First-principles data

Formula & Space group & Case & Functional & Remark & net magnetization [μB/atom] & lab value \\
\hline
Gd1 Hg1 Mg1 Pt1 & F-43m & on the lattice of GdPtHgCd & GGA-PBEsol & - & 1.79 & - \\
EuGeN2 & P3m1 & -1% biaxial strain in the (0001) plane & GGA-PBEsol & - & 1.67 & - \\
Co3 Fe1 & Pm-3m & - & GGA-PBEsol & - & 1.82 & - \\
O6 Ru1 Sr2 Zr1 & P4/mmm & - & r²SCAN+rVV10 & not the ground state & 0.21 & - \\
Cr3NiSb4 & P-3m1 & - & LDA & - & 1.13 & - \\
Ge2MoCrTe6 & - & sheet, +1% uniaxial strain in its plane, at right angles to a shortest lattice vector & rVV10 & - & 0.60 & - \\
Fe1 Mn5 Sn2 & Amm2 & at 10 GPa & GGA-PBEsol & - & 1.17 & - \\
rubidium tetrachloroferrate(III) (RbFeCl4) & P4/mmm & - & HSE & - & 0.00 & - \\
Co3 Cu3 Sn2 & Pmm2 & - & GGA-PBEsol & - & 0.30 & - \\
As1 Cr3 F12 & Im-3m & - & r²SCAN & - & 0.19 & - \\
cementite (triiron carbide) & - & - & WC & - & 1.49 & saturation moment per atom = 1.2 μB (cementite, 291 K, average per Fe atom at 18 C) \\
Ba2TiRuO6 & Fm-3m & +1.5% shear strain between [110] and [001] & GGA-PBE & - & 0.20 & - \\
Bi2FeAlO6 & R3 & +2% uniaxial strain along [0001] & SCAN & - & 0.50 & - \\
Fe1 Pt3 & P4/mmm & +2.4% biaxial strain in the (001) plane & GGA-PBE & - & 0.00 & unstrained Fe0.25Pt0.75 (alloy, Fm-3m): saturation moment per atom = 0.94 μB (4.2 K, magnetization) \\
Nb1 O6 Ru1 Sr2 & I4/m & -4.5% biaxial strain in the (001) plane, other dimensions held & GGA-PBE & - & 0.10 & - \\
Co2 Fe2 Ni1 & R3m & on the lattice of Fe2Co2Pt & r²SCAN & - & 2.10 & - \\